TiAg (P4/nmm) was studied in LDA, where its volume per atom equals 16 Å³ per atom. Measurements on TiAg (P4/mmm) find a volume of 17.17 Å³/atom (diffraction). ordered MoSe0.25Te1.75 (P3m1, #156) (-0.5% uniaxial strain along [1-100]) was studied in rev-vdW-DF2, where its volume per atom equals 25 Å³ per atom. Within MACE-MPA-0 (machine-learned potential), B2 CoAl (+2% uniaxial strain along [111]) is found to have a volume per atom of 12 Å³ per atom. CsCl-type LiAu (Pm-3m) was studied in AM05, where its volume per atom equals 14 Å³ per atom.